Computed values

We ran r²SCAN on a neutral Ti vacancy in Ti2Cd [I4/mmm] (27-atom cell, Ti-rich) and found that its formation energy is 2.81 eV.
We ran PW91 on Al8Sb3As3Bi2 [Fmm2] (remark: doubtful: it includes the strain energy of another functional's geometry) and found that its E_mix (ref. Al4Sb3Bi and Al4As3Bi, both P-4m2) is 15.59 meV atom⁻¹.
When a Se-on-S substitution in beta-gallium(II) sulfide (1 in 16) is calculated with PBE0@PBE, the computed largest eigenvalue gap in the neighborhood of the Fermi level is 2.944 eV and the computed ε(lowest unoccupied) − ε(highest occupied) is 2.944 eV. In experiments on undoped GaS (P63/mmc), the band gap is 2.55 eV (derivative of transmittance and reflectance spectra).
We ran r²SCAN on an Ag-on-Sn substitution in SnSb2S2Te2 [R-3m] (14.3% Ag) and found that its length of lattice vector a is 4.144 angstrom, its unit-cell parameter c is 37.88 angstrom, its avg. dopant–NN distance (6 neighbors) is 2.816 angstrom and its relative change in mean atomic volume is -1.258 %.
When Sc3AlGa2N6 [C2/m] is calculated with PET-OMAD-S (machine-learned potential), the incompressibility is 226 GPa.
We ran GGA-PBE on PdNiAu2 [P4/mmm] and found that its volume per atom is 15.5 Å3/atom.
When Fe4Pt3Pd [Cmmm] is calculated with PET-OMat-S (machine-learned potential), the formation enthalpy is -0.20 eV per atom.
When Ag6Cr2O8BrCl [P4mm] is calculated with PET-MAD-S 1.6 (machine-learned potential), the θD^el is 173.6 K.
When Na2NBr [P-6m2] is calculated with GGA-PBEsol, the length of lattice vector a is 3.980 angstrom and the unit-cell parameter c is 12.03 angstrom.
When a neutral vacant N site in willemite-II silicon nitride (28-atom cell, N-rich) is calculated with GGA-PBE (remark: doubtful: it includes the strain energy of another functional's geometry), the formation energy is 5.23 eV.
When an Ag-on-Cd substitution in CdZnS2 [P3m1] (1 in 9) is calculated with PBEsol+D3 (remark: doubtful), the cell spin magnetic moment is 0.498 μ_B and the maximum atom-resolved spin moment is 0.087 μ_B.
We ran GGA-PBEsol on MnFePdNi2Pt3 [Amm2] and found that its D(E) averaged from about 0.4 eV below to about 0.4 eV above EF is 0.845 states/eV per atom, its spin polarisation near the Fermi level is -16.66 % and its maximum atom-resolved spin moment is 3.625 μ_B.
We ran GGA-PBEsol on a neutral vacant Na site in alpha-sodium aluminate [R-3m] (under +1.2% of biaxial strain in the (0001) plane (on the ordered crystal's own axes), 28-atom cell, from the pure elements) (remark: doubtful: it includes the strain energy of another functional's geometry) and found that its formation energy is 3.85 eV.
We ran GGA-PBEsol on HfCuGe [I4/mmm] and found that its D(E) averaged from about 0.2 eV below to about 0.2 eV above EF is 0.275 states/eV per atom.
When the (11-20) surface of LiInAsCl [R3m] (8.4 Å film) is calculated with SCAN, the computed band gap Eg is 1.89 eV.
When NbSiAs(100) surface [P4/nmm] (10.4 Å film) is calculated with GGA-PBE, the work function φ is 4.29 eV.
We ran GGA-PBEsol on In substituting for Al (11-fold site) in Pt2Al3 [P-3m1] (1 in 18) and found that its ΔE_sub is 1.04 eV.
When In2SeS(100) surface [Pmn2_1] (8.1 Å film) is calculated with HSE06@PBE, the computed minimum direct band gap is 1.802 eV.
When GePb3C3Sn [Cm] is calculated with PBE+D3 (remark: doubtful: it includes the strain energy of another functional's geometry), the formation enthalpy is 1.14 eV per atom.
We ran GGA-PBE on Pb6SeS5(010) surface [C2/m] (6.4 Å film) and found that its ⟨dNN⟩ is 2.851 angstrom, its extent of the slab's atomic coordinates along the surface normal is 4.105 angstrom and its shortest interatomic distance is 2.817 angstrom.
We ran r2SCAN+D3(BJ) on Sr4Se3S [Pm-3m] and found that its formation enthalpy is -2.43 eV per atom.
We ran AM05 on Ca6Cu3Al19Sn2 [Cmm2] (middle pair) (remark: doubtful: it includes the strain energy of another functional's geometry) and found that its E_int of the pair (< 0 for attraction) is 0.002 eV.
When FeNi4 [C2/m] is calculated with EAM (force field) (remark: without LO-TO splitting), the highest phonon wavenumber at q = 0 (without LO–TO splitting) is 404 cm^-1.
When MnP-type tungsten phosphide(100) surface (8.5 Å film) is calculated with LDA, the D(E) averaged from about 0.2 eV below to about 0.2 eV above EF is 0.540 states/eV per atom.
We ran LDA on a sheet of WSTe [P-3m1] (3 layers) (remark: doubtful) and found that its EA is 4.94 eV.
We ran r²SCAN on rock-salt lanthanum monoselenide(110) surface [Fm-3m] (12.8 Å film) and found that its D(E) averaged from about 0.2 eV below to about 0.2 eV above EF is 0.531 states/eV per atom.
We ran r²SCAN on a neutral Ba vacancy in Ba3Ca [P63/mmc] (24-atom cell, Ca-rich) and found that its formation energy is 1.13 eV.
When Nb2Cr2CN(110) surface [P4mm] (4.3 Å film) is calculated with GGA-PBEsol (remark: doubtful), the work function φ is 4.05 eV.
We ran GGA-PBE on Pb3SSeTe(110) surface [I4mm] (9.3 Å film) (remark: doubtful: it includes the strain energy of another functional's geometry) and found that its surface energy σ is 0.18 J/m^2.
When the (110) surface of FeAl [Pm-3m] (4.1 Å film) is calculated with PET-OMat-S (machine-learned potential), the surface energy σ is 1.66 J/m^2.
We ran GGA-PBE on C54 titanium disilicide(001) surface (4.2 Å film) and found that its work function φ is 3.99 eV. When TiSi2 (Fddd) is measured, the work function is 4.53 eV (photoemission in ultrahigh vacuum).
When Si substituting for As in In2AlP2As [P3m1] (1 in 4) is calculated with r²SCAN, the ΔE_sub is 1.67 eV.